Simulation summary

Within HSE06, Th3ON2Te2 (P-4m2) is found to have a calculated band gap of 1.11 eV.
Mg2N5Zr3 (C2/m) was studied in r²SCAN, where its calculated band gap equals 0.00 eV.
Ge8HfSe24Si3 (P1) was studied in G0W0 with spin-orbit coupling, where its calculated band gap equals 2.49 eV.
Within HSE06, Ge2O6Sn (P42/mnm) is found to have a calculated band gap of 3.24 eV.
CuFeMo2O8 (C2/c) was studied in HSE06, where its calculated band gap equals 1.53 eV.
As6O24SrTh4 (P1) was studied in HSE06, where its calculated band gap equals 6.19 eV.
O48SeTe15 (R-3) was studied in r2SCANh, where its calculated band gap equals 2.76 eV.
AgAl5S4Se4 (F-43m) was studied in HSE06, where its calculated band gap equals 2.62 eV.
FGa7HN7O4Zn4 (Pm) was studied in HSE06+D3, where its calculated band gap equals 2.30 eV.
Mg4Al6S13 (I-43m) was studied in r²SCAN, where its calculated band gap equals 3.45 eV.
Within HSE06, SrAl2C2 (Amm2) is found to have a calculated band gap of 2.00 eV.
BLiMgN2 (I-4m2) (start: r²SCAN) was studied in GW (G0W0 from r2SCAN), where its calculated band gap equals 4.94 eV.
Mo3O16SbSn3V (P21/m) was studied in r²SCAN, where its calculated band gap equals 2.31 eV.
Al6HfTcSi16O42(O2)3 (P1) was studied in r2SCAN+rVV10, where its calculated band gap equals 2.04 eV.
Cd3Mg2N4Na2Zr8 (P3m1) was studied in r²SCAN, where its calculated band gap equals 0.00 eV.
Within r²SCAN, perovskite CaH3Rb is found to have a calculated band gap of 3.77 eV.
orthorhombic InS was studied in PBEsol, where its calculated band gap equals 0.81 eV. When it is measured, the band gap is 1.9 eV (single crystal, 300 K, optical measurements).
Within r²SCAN, Ag2Hf6Hg4N3 (C2/m) is found to have a calculated band gap of 0.00 eV.
Within HSE06, AlLaLi2O4 (P3121) is found to have a calculated band gap of 5.58 eV.
Within r2SCAN+U, Ca5FeMn4O10 (C2/m) is found to have a calculated band gap of 2.55 eV.
Al2O7Si2 (C2/c) was studied in HSE06, where its calculated band gap equals 7.19 eV.
Within r2SCAN+rVV10, β-NaFeO2-type CdGeN2 is found to have a calculated band gap of 1.42 eV.
Within r2SCAN+D4, Sb25Te12 (P-3m1) is found to have a calculated band gap of 0.00 eV.
Within HSE06, Mg2NiO4 (Cmmm) is found to have a calculated band gap of 3.07 eV.
Within DD-r2SCANH with spin-orbit coupling, AsCa4HfS23Sc7Zr4 (P1) is found to have a calculated band gap of 2.03 eV.
N2Zn3 (P63mc) was studied in r²SCAN, where its calculated band gap equals 0.00 eV. Experiment gives N2Zn3 (cubic anti-bixbyite, Ia-3) a band gap of 1.15 eV (film, optical transmittance and reflectance).
ordered Cu2ZnGe0.875Si0.125S4 (P1) (spin polarisation off) was studied in r2SCANh, where its calculated band gap equals 1.51 eV.
CoTa2F12·2H2O (P-1) was studied in r2SCAN+rVV10, where its calculated band gap equals 1.96 eV.
Within HSE06, Br23Ca4GdTh3Tl (Pm) is found to have a calculated band gap of 1.14 eV.
Within r2SCAN+rVV10, As4O16ScTl3 (C2/m) is found to have a calculated band gap of 1.60 eV.
AlO4V (C2/m) was studied in HSE06, where its calculated band gap equals 3.87 eV.
S4Te2W3 (C2/c) was studied in HSE06, where its calculated band gap equals 1.40 eV.